{"formula": "Ti2S3Te", "sg": "P3m1, #156", "case": "-1% biaxial strain parallel to (0001)", "xc": "PBE+D3(BJ)", "volume per atom [Å³/atom]": 20}
{"formula": "1T-hafnium(IV) selenide", "sg": "P-3m1, #164", "case": "[11-20] axis strained uniaxially by -0.5%", "xc": "PBE+D3(BJ)", "volume per atom [Å³/atom]": 24}
{"formula": "Mg2Hg4S3Se3", "sg": "P3m1", "xc": "r2SCAN", "E_f [eV/atom]": -0.6}
{"formula": "Ta3Nb3Sn2", "sg": "Pmm2, #25", "xc": "MACE-MPA-0 (machine-learned potential)", "bulk modulus B [GPa]": 158}
{"formula": "HgZnPI", "sg": "Pmm2, #25", "case": "-1% biaxial strain parallel to (001)", "xc": "HSE06@PBE", "calculated lowest direct bandgap [eV]": 2.076}
{"formula": "HfZrTi2O8", "sg": "Pm", "case": "+2% uniaxial strain along [001], other dimensions held", "xc": "PBE", "calculated lowest direct bandgap [eV]": 3.434}
{"formula": "SnPbZrNbO6", "sg": "Imm2, #44", "case": "[100] axis strained uniaxially by -1.5%", "xc": "PBEsol", "volume per atom [Å³/atom]": 14}
{"formula": "InN", "sg": "P-6m2", "xc": "GFN1-xTB (tight binding)", "remark": "doubtful: it relaxed to a cell whose proportions differ from the given one's by over 8%", "relative energy vs. the wurtzite polymorph [meV per atom]": 372.1}
{"formula": "Na3CaLaSe4", "sg": "P-43m", "xc": "SevenNet-l3i5 (machine-learned potential)", "remark": "without LO-TO splitting", "highest Γ-point phonon frequency [cm⁻¹]": 233}
{"formula": "BaSrZrGeO6", "sg": "F-43m, #216", "xc": "rigid-ion Morse (force field)", "modulus of rigidity (Hill average) [GPa]": 95.28, "Hill-averaged Young's modulus [GPa]": 244.3, "elastic tensor component C11 [GPa]": 288.4, "elastic tensor component C12 [GPa]": 135.8, "elastic tensor component C44 [GPa]": 110.5, "isotropic Poisson ratio (VRH)": 0.282}
{"formula": "BiSbSe3", "sg": "Cm, #8", "xc": "PET-OMAD-S (machine-learned potential)", "remark": "doubtful: it includes the strain energy of another functional's geometry", "E_f [eV/atom]": -0.3}
{"formula": "In2GaAs3", "sg": "P3m1, #156", "case": "P3m1-ordered, unlike-pair fraction 17%", "xc": "PBEsol", "remark": "doubtful: it includes the strain energy of another functional's geometry", "E_f [eV/atom]": -0.2}
{"formula": "In2AlAs3", "sg": "P3m1, #156", "xc": "revPBE+D3(BJ)", "calculated VBM–CBM gap [eV]": 0.3}
{"formula": "WMoS4", "sg": "P-6m2, #187", "xc": "r2SCAN+D3(BJ)", "calculated VBM–CBM gap [eV]": 1.0, "experiment": "WMoS4 (alloy, P63/mmc): band gap 1.4 eV (photoluminescence at ambient conditions)"}
{"formula": "Al2AsP", "sg": "P3m1, #156", "case": "+3% biaxial strain parallel to (10-10)", "xc": "GLLB-SC", "calculated VBM–CBM gap [eV]": 2.4}
{"formula": "Cu2Fe2AsSb", "sg": "P4mm, #99", "xc": "PBE", "E_f [eV/atom]": 0.0}
{"formula": "MgBiSbSe4", "sg": "C2/m", "case": "+2% uniaxial strain along [100]", "xc": "MACE-MPA-0+D3(BJ) (machine-learned potential)", "volume per atom [Å³/atom]": 26}
{"formula": "Ag4PdCuSn2", "sg": "Pm, #6", "case": "-1.5% biaxial strain parallel to (001)", "xc": "PBEsol", "first-shell Sn bond distance (max.) [Å]": 3.041, "strain along the (001) plane normal [%]": 2.207}
{"formula": "GdPtHgCd", "sg": "F-43m, #216", "case": "[111] axis strained uniaxially by +2.4%", "xc": "PBE", "length of lattice vector a [Å]": 7.055, "calculated density [g/cm³]": 12.59, "mean nearest-neighbour (NN) spacing [Å]": 3.019, "shortest Pt nearest-neighbour distance [Å]": 3.000, "first-shell Pt bond distance (max.) [Å]": 3.220, "average transverse strain [%]": -0.932}
{"formula": "In6Sn", "sg": "C2/m, #12", "xc": "MACE-MPA-0 (machine-learned potential)", "remark": "doubtful: it relaxed to a cell whose proportions differ from the given one's by over 8%", "modulus of rigidity (Hill average) [GPa]": 3.65, "Hill-averaged Young's modulus [GPa]": 10.53, "isotropic Poisson ratio (VRH)": 0.444, "isotropic aggregate V_P [km/s]": 2.270, "transverse elastic wave velocity in the polycrystal [km/s]": 0.721, "θ_D from the mean sound velocity [K]": 81.18}
{"formula": "tetragonal PbTiO3", "sg": "P4mm", "case": "+1.2% uniaxial strain along [100]", "xc": "PBE", "lattice constant c [Å]": 4.716, "calculated density [g/cm³]": 7.165, "mean nearest-neighbour (NN) spacing [Å]": 1.994, "shortest O nearest-neighbour distance [Å]": 1.746, "first-shell O bond distance (max.) [Å]": 2.007, "average transverse strain [%]": -0.619, "experiment": "unstrained PbTiO3 (P4mm): density 7.78 g/cm³ (ceramic); unstrained PbTiO3 (tetragonal perovskite, P4mm): a = 3.904, c = 4.152 Å (300 K)"}
{"formula": "Ca2Ni2SiO7", "sg": "P-421m, #113", "xc": "r2SCAN", "largest atomic spin magnetic moment [μB]": 1.870}
{"formula": "wurtzite CuCl", "sg": "P63mc", "case": "+1% biaxial strain in the (0001) plane", "xc": "PW91", "lowest zone-center optical phonon frequency (negative if imaginary) [cm⁻¹]": 43.80}
{"formula": "gallium monosulfide", "sg": "Fm-3m, #225", "xc": "PBE+D3(BJ)", "volume per atom [Å³/atom]": 18, "experiment": "GaS (P63/mmc): volume 21.57 Å³/atom (diffraction)"}
{"formula": "Au3Ag2In2Bi3", "sg": "C2/m, #12", "xc": "PBEsol", "E_f [eV/atom]": 0.0}
{"formula": "Ni4GeSi3", "sg": "Pm, #6", "xc": "r2SCAN", "remark": "doubtful: it includes the strain energy of another functional's geometry", "E_f [eV/atom]": -0.4}
{"formula": "wurtzite magnesium monoxide", "sg": "P63mc, #186", "case": "under 3 GPa", "xc": "PW91", "volume per atom [Å³/atom]": 11, "experiment": "MgO (Fm-3m) at ambient pressure: volume 9.35 Å³/atom (300 K, diffraction)"}
{"formula": "Mo2RhNiAl4", "sg": "R-3m", "case": "at 12 GPa", "xc": "r2SCAN+rVV10", "calculated VBM–CBM gap [eV]": 0.0}
{"formula": "Pb4SSe2Te", "sg": "C2/m", "case": "+1% uniaxial strain along [010]", "xc": "PBEsol", "volume per atom [Å³/atom]": 29}
{"formula": "CaCu2PbSe4", "sg": "I-4, #82", "xc": "PBE+D3", "remark": "doubtful", "average DOS within approximately ±0.2 eV of the Fermi level [states/eV per atom]": 0.352}
{"formula": "tungsten(IV) sulfide", "case": "2D sheet, +0.5% uniaxial strain along the shortest lattice vector", "xc": "Stillinger-Weber (force field)", "remark": "without LO-TO splitting", "highest Γ-point phonon frequency [cm⁻¹]": 486}
{"formula": "diamond-cubic germanium", "sg": "Fd-3m, #227", "xc": "PBE", "mean nearest-neighbour (NN) spacing [Å]": 2.494, "length of lattice vector a [Å]": 5.759, "average of the 4 shortest interatomic distances from the Ge site [Å]": 2.494, "experiment": "a = 5.66 Å"}